First-principles data

crystal, space group, case, functional, result, experiment
GaAlPSb, R3m, -, DFT (PBEsol), density 4.216 g/cm³; mean distance to the nearest neighbour 2.446 Å; lattice constant a 4.103 Å; lattice constant c 20.21 Å; mean distance from the P site to its 4 nearest neighbours 2.442 Å, -
Ru2RhAl3, P-3m1, -, DFT (PBE), density 7.912 g/cm³; mean distance to the nearest neighbour 2.594 Å; lattice constant a 4.243 Å; lattice constant c 5.196 Å; mean distance from the Rh site to its 8 nearest neighbours 2.601 Å, -
WVSe2Te2, P3m1, -, rev-vdW-DF2, density 7.867 g/cm³; mean distance to the nearest neighbour 2.587 Å; lattice constant a 3.432 Å; lattice constant c 13.41 Å; mean distance from the V site to its 6 nearest neighbours 2.594 Å, -
ZrMoC2, R-3m, -, DFT (PBE), density 7.592 g/cm³; mean distance to the nearest neighbour 2.238 Å; lattice constant a 3.193 Å; lattice constant c 15.70 Å; mean distance from the Mo site to its 6 nearest neighbours 2.214 Å, -
InGa2AlSe6, Cm, -, DFT (PBE), density 4.766 g/cm³; mean distance to the nearest neighbour 2.468 Å; lattice constant a 18.87 Å; lattice constant b 3.831 Å; lattice constant c 7.401 Å; β of the conventional cell 100.4 °, -
Li2AuGa, F-43m, -, DFT (PBEsol), density 7.927 g/cm³; mean distance to the nearest neighbour 2.672 Å; lattice constant a 6.172 Å; mean distance from the Au site to its 8 nearest neighbours 2.672 Å, a = 6.188 Å (diffraction)
Ga2ScAlO6, R3, "R3 site ordering, fraction of unlike pairs = 12%", DFT (PBEsol), density 5.165 g/cm³; mean distance to the nearest neighbour 1.923 Å; lattice constant a 5.018 Å; lattice constant c 27.19 Å, -
CuAl2, I4/mmm, -, r2SCAN meta-GGA, density 4.591 g/cm³; mean distance to the nearest neighbour 2.602 Å; lattice constant a 2.769 Å; lattice constant c 11.09 Å; mean distance from the Cu site to its 14 nearest neighbours 2.825 Å, "a = 4.04, c = 5.8 Å (θ'); CuAl2 (θ, I4/mcm): density = 4.36 g/cm³"
Sc2YAl2N5, R-3m, -, DFT (PBEsol), density 4.724 g/cm³; mean distance to the nearest neighbour 2.172 Å; lattice constant a 3.123 Å; lattice constant c 37.80 Å; mean distance from the Y site to its 6 nearest neighbours 2.323 Å, -
CdPbSSe, R3m, -, DFT (PBE), density 5.542 g/cm³; mean distance to the nearest neighbour 2.697 Å; lattice constant a 4.260 Å; lattice constant c 24.63 Å; mean distance from the Pb site to its 4 nearest neighbours 2.963 Å, -
Ir3VO6, R3, -, DFT (PBEsol), density 11.32 g/cm³; mean distance to the nearest neighbour 2.025 Å; lattice constant a 5.192 Å; lattice constant c 13.64 Å; mean distance from the Ir site to its 6 nearest neighbours 2.064 Å, -
NbTa, R-3m, -, DFT (PBEsol), density 12.64 g/cm³; mean distance to the nearest neighbour 2.816 Å; lattice constant a 3.087 Å; lattice constant c 13.09 Å; mean distance from the Ta site to its 6 nearest neighbours 2.816 Å, -